Calculated properties

Q: What does DFT (PBEsol) give for Ti5Ni3 in Im-3m?
A: The volume per atom is 13.7 Å³/atom.

In the lab, ZrH (P42/mmc) shows a volume of 13.01 Å³/atom (diffraction).
Task: estimate the DFT (PBEsol) result for gamma-ZrH.
Answer: volume per atom 12.7 Å³/atom

Task: estimate the r²SCAN+D3(BJ) result for SnIn₂ZnSr in I4mm, No. 107.
Answer: volume per atom 26.0 Å³/atom

Q: What does SevenNet-0 (machine-learned potential) give for Pt₃Mn₂Ti in Cmmm, No. 65 (remark: not the ground state; doubtful: it relaxed to a cell whose proportions differ from the given one's by over 8%)?
A: The volume per atom is 15.5 Å³/atom.

Q: What does DFT (PBEsol) give for NiMn₃Se₆ in R-3, No. 148?
A: The volume per atom is 17.6 Å³/atom.

Task: estimate the PET-OMat-S (machine-learned potential) result for BiSc₆Se₃ in P2₁/m, No. 11.
Answer: volume per atom 22.9 Å³/atom

Task: estimate the MACE-MPA-0 (machine-learned potential) result for Li4SnO4 in Cmcm.
Answer: volume per atom 11.0 Å³/atom

Task: estimate the r2SCAN meta-GGA result for Sn₂Pb₂SSe₃ in C2/m, No. 12.
Answer: volume per atom 27.7 Å³/atom

Q: What does HSE06 hybrid DFT give for NiZr₂S₄ in Cm, No. 8?
A: The volume per atom is 19.3 Å³/atom.

Task: estimate the r²SCAN+D3(BJ) result for Pt₂TiZrSe₆Te₂ in Cm, No. 8.
Answer: volume per atom 23.8 Å³/atom

Task: estimate the HSE06 hybrid DFT result for Al2GeO5 in Cmcm.
Answer: volume per atom 9.8 Å³/atom

Task: estimate the r2SCAN meta-GGA result for CuCaSrSb in I-4m2, No. 119.
Answer: volume per atom 27.9 Å³/atom

Task: estimate the PET-OMAD-S (machine-learned potential) result for Ga5P2Sb3 in R3m.
Answer: volume per atom 25.0 Å³/atom

Task: estimate the r²SCAN+rVV10 result for WTa₂S₅Se in Cm, No. 8.
Answer: volume per atom 19.4 Å³/atom

Q: What does r²SCAN+D3(BJ)-ATM give for Cs2TeCl4I2 in I4/mmm?
A: The volume per atom is 36.6 Å³/atom.

Q: What does r2SCAN meta-GGA give for Al2TeS in P4/mmm?
A: The volume per atom is 21.4 Å³/atom.

Task: estimate the PET-MAD-S 1.6+D3(BJ) (machine-learned potential) result for cubic Mg₂Ge.
Answer: volume per atom 21.1 Å³/atom

Q: What does PET-OMat-S (machine-learned potential) give for Ni₄YbAs₂ in P4₂/mnm, No. 136?
A: The volume per atom is 13.9 Å³/atom.

Task: estimate the DFT (PBEsol) result for Lu₄Te₂SeS in P2/m, No. 10.
Answer: volume per atom 23.1 Å³/atom

Task: estimate the HSE06 hybrid DFT result for BaPo in Fm-3m.
Answer: volume per atom 46.3 Å³/atom

Q: What does DFT-LDA give for TlMoOCl₄ in C2, No. 5 (remark: doubtful)?
A: The volume per atom is 20.9 Å³/atom.

Task: estimate the DFT (PBEsol) result for Ti2V2Cu in Fmmm.
Answer: volume per atom 14.0 Å³/atom

Q: What does DFT (PBEsol) give for Zn₄Cu₄Au in I4/mmm, No. 139?
A: The volume per atom is 12.9 Å³/atom.

Q: What does r2SCAN meta-GGA give for In₃ZnSr₄ in P4/mmm, No. 123?
A: The volume per atom is 32.5 Å³/atom.